r2SCAN+rVV10 predicts that SnSiO4 (space group P2) has a calculated density of 4.64 g/cc, a formation energy with respect to competing phases of 93 meV per atom and a cohesive energy of the solid of 5.69 eV/atom.
r²SCAN predicts that the (110) surface of full-Heusler SnTiCo2 has a work function φ of 4.49 eV.
r2SCANh gives Sr3Nb2O8 (space group R-3m) an average volume per atom of 15.6 Å³/atom.
r²SCAN predicts that Ga3LaO6 (space group R3) has a heat of formation of -2.34 eV/atom.
r²SCAN predicts that TiMn2O6 (space group Pc) has a calculated density of 4.95 g/cc, a formation energy with respect to competing phases of 26 meV per atom and a cohesive energy of the solid of 5.55 eV/atom.
r2SCAN+rVV10 predicts that SnBiCl5 (space group P2_1/c) has a calculated band-gap energy of 3.01 eV.
r²SCAN predicts that the (111) surface of Sn2LiCs (space group Fd-3m) (remark: perhaps lowered by a distortion) has a specific surface energy of 0.33 J m⁻².
r2SCAN+U gives Rh2AlFeO6 (space group Cm) a B0 of 182 GPa.
r²SCAN gives GaCo4Mn2 (space group P2_1/m) an average volume per atom of 12.0 Å³/atom.
r²SCAN predicts that PbSr3O (space group P6_3/mmc) has a magnetic moment per atom of 0.00 Bohr magnetons per atom.
r²SCAN gives YNiRuIrPdZn (space group P21/c) an average volume per atom of 15.7 Å³/atom.
r²SCAN predicts that Sn2MoNb (space group R-3m) has a calculated band-gap energy of 0.00 eV.
r²SCAN gives the (111) surface of potassium tetrathioarsenate (K3AsS4) (space group Pnma) a specific surface energy of 0.25 J m⁻².
r2SCAN+U predicts that RuNiZnO4 (space group P4_122) has a B0 of 187 GPa.
HSE06+D3 gives CrCoF7 (space group C2/m) a calculated band-gap energy of 3.01 eV.
r2SCAN+U predicts that TiTaO4 (space group I41/a) has an average volume per atom of 11.4 Å³/atom.
Experimentally, SrB4O7 (orthorhombic Pmn21) has an optical gap of 10.33 eV (optical absorption edge). HSE predicts that strontium tetraborate (SrB4O7) (space group Pnma) has a calculated band-gap energy of 8.80 eV.
r2SCAN+U+rVV10 gives SnCoF4 (space group P2_1) a magnetic moment per atom of 0.00 Bohr magnetons per atom.
r2SCAN, harmonic gives CoFe5Ge2 (space group Pn-3m) a frequency of the lowest-lying optic mode at the Brillouin-zone centre (r²SCAN, imaginary taken as negative) of 96 1/cm, a maximum Γ-point phonon frequency ω_max (r²SCAN, no non-analytic term correction) of 302 1/cm, a lowest r2SCAN phonon frequency at zone-boundary points q = G/2 (negative if imaginary) of 40 1/cm, a wavenumber of the largest imaginary mode at the r²SCAN level (written as negative, 0 if absent) of 0 1/cm, a highest r2SCAN phonon frequency of 302 1/cm and a mode-averaged phonon frequency ω_avg from the r2SCAN meta-GGA of 199 1/cm.
r²SCAN gives Zn4CdRh4 (space group I4mm) a calculated density of 10.29 g/cc, a formation energy with respect to competing phases of 41 meV per atom, a cohesive energy of the solid of 3.55 eV/atom and a density of states at the Fermi energy of 0.41 per eV per atom.
r²SCAN gives Ti15FeC16 (space group Im-3m) a B0 of 258 GPa.
r²SCAN predicts that SrTeF6 (space group P2_1/c) has a magnetic moment per atom of 0.00 Bohr magnetons per atom.
a test of r2SCAN's magnetic order (no splitting calculated) predicts that OsInO4 (space group Pnc2) (remark: not an altermagnet) has a HSE06 mean altermagnetic band splitting of 0.000 eV.
AFQMC on the volume (with the RPA's size correction) gives Fr2KSb (space group F-43m) an equilibrium volume V0 from auxiliary-field QMC of 45.40 Å³/atom, an AFQMC volume correction of -0.9 % and a bulk modulus from auxiliary-field quantum Monte Carlo of 13 GPa.